{"formula": "PtNi", "sg": "R-3m, rhombohedral", "xc": "PBE", "E_form [eV per atom]": -0.06, "expt.": "PtNi (P4/mmm): formation enthalpy = -19 kJ/mol (298 K, calorimetry)"}
{"formula": "Ir3LaSi2", "sg": "P6/mmm, hexagonal", "xc": "PBE", "E_form [eV per atom]": -0.93}
{"formula": "Si2CGe", "sg": "P3m1, trigonal", "xc": "rev-vdW-DF2", "E_form [eV per atom]": 0.38}
{"formula": "LuGa3Te4", "sg": "I422", "xc": "PET-OMat-S (machine-learned potential)", "E_form [eV per atom]": -0.39}